Q: What does PET-MAD-S 1.6 (machine-learned potential) give for rhombohedral ScYAl₂O₆ [R32]?
A: The V/N is 9.8 Å^3/atom.

Q: What does DFT-PBEsol give for cubic perovskite CsCaF₃ [Pm3̄m]?
A: The V/N is 18.1 Å^3/atom.

Task: estimate the PET-MAD-S 1.6 (machine-learned potential) result for trigonal Ga₄N₃As [P3m1].
Answer: V/N 13.7 Å^3/atom

Task: estimate the PET-OMAD-S (machine-learned potential) result for trigonal ordered Cd₀.₅Zn₀.₅S₀.₅Se₀.₅ [P3m1] (+1.2% strain applied along the [0001] axis).
Answer: V/N 23.6 Å^3/atom

Q: What does DFT-PBEsol give for Mg2CdZnS4 [P4mm] (at 1.5 GPa)?
A: The V/N is 17.4 Å^3/atom.

Task: estimate the DFT-r2SCAN result for BaSrHf2O6 [P4/mmm].
Answer: V/N 14.1 Å^3/atom

Q: What does DFT-PBEsol give for rhombohedral ordered PbS₀.₇₅Se₀.₂₅ [R3̄m] (under biaxial strain of -1% in the (0001) plane)?
A: The V/N is 26.0 Å^3/atom.

Q: What does MACE-MPA-0 (machine-learned potential) give for TlInS2-III [P63/mmc]?
A: The V/N is 24.7 Å^3/atom.
Measurements on TlInS2 (P63/mmc) find a volume of 23.43 Å³/atom (diffraction).

Task: estimate the DFT-PBEsol result for MoW2 [I4/mmm].
Answer: V/N 15.6 Å^3/atom

Q: What does PET-MAD-S 1.6 (machine-learned potential) give for rhombohedral AgTaO₃ [R3̄c]?
A: The V/N is 12.0 Å^3/atom.
Measurements on AgTaO3 (R3c) find a volume of 12.10 Å³/atom (diffraction).

Q: What does DFT-PBEsol give for tetragonal Ba₂CuWSe₆ [I4/m]?
A: The V/N is 25.0 Å^3/atom.

Task: estimate the GFN1-xTB (tight binding) result for tetragonal ordered Si₀.₅Ge₀.₅ [I4̄m2].
Answer: V/N 17.9 Å^3/atom

Task: estimate the PET-OMat-S (machine-learned potential) result for orthorhombic ordered TiSi₀.₇₅Ge₀.₂₅ [Pmmm] (under biaxial strain of +1% in the (010) plane).
Answer: V/N 15.1 Å^3/atom

Q: What does rSCAN give for wurtzite AlP?
A: The V/N is 20.5 Å^3/atom.

Q: What does PET-OMAD-S (machine-learned potential) give for orthorhombic NbTiSiGe [Pmmm]?
A: The V/N is 15.5 Å^3/atom.

Q: What does vdW-DF-C09 give for AlBN2 [P-6m2] (remark: doubtful: it relaxed to a cell whose proportions differ from the given one's by over 8%)?
A: The V/N is 10.6 Å^3/atom.

Task: estimate the CHGNet 0.3.0 (machine-learned potential) result for rutile MoO₂ [P4₂/mnm] (+1.2% strain applied along the [001] axis).
Answer: V/N 12.2 Å^3/atom
Experiment gives unstrained MoO2 (P42/mnm) a volume of 11.02 Å³/atom (diffraction).

Q: What does SevenNet-0 (machine-learned potential) give for Cs2NaFeF6 [Fm-3m] (-4.5% biaxial strain in the (001) plane)?
A: The V/N is 16.9 Å^3/atom.
Measurements on unstrained Cs2NaFeF6 (Fm-3m) find a volume of 16.68 Å³/atom (diffraction).

Q: What does DFT-PBE give for rhombohedral PbCdSeTe [R3m] (under biaxial strain of -1.2% in the (101̄0) plane)?
A: The V/N is 28.9 Å^3/atom.

Q: What does GFN1-xTB (tight binding) give for trigonal As₂AlB₃N₆ [P3m1] (under an applied pressure of 4 GPa)?
A: The V/N is 9.8 Å^3/atom.

Q: What does SevenNet-l3i5 (machine-learned potential) give for rhombohedral ordered Mg₀.₅Cd₀.₅SnO₃ [R3] (under biaxial strain of +2% in the (0001) plane)?
A: The V/N is 12.9 Å^3/atom.

Task: estimate the MACE-MPA-0 (machine-learned potential) result for NbMoAl4 [F222] (at 15 GPa).
Answer: V/N 14.8 Å^3/atom

Task: estimate the DFT-PBEsol result for trigonal ordered Ge₀.₂₅Si₀.₇₅C [P3m1].
Answer: V/N 10.8 Å^3/atom

Q: What does DFT (LDA) give for tetragonal Ta₂Si [I4/mcm]?
A: The V/N is 15.5 Å^3/atom.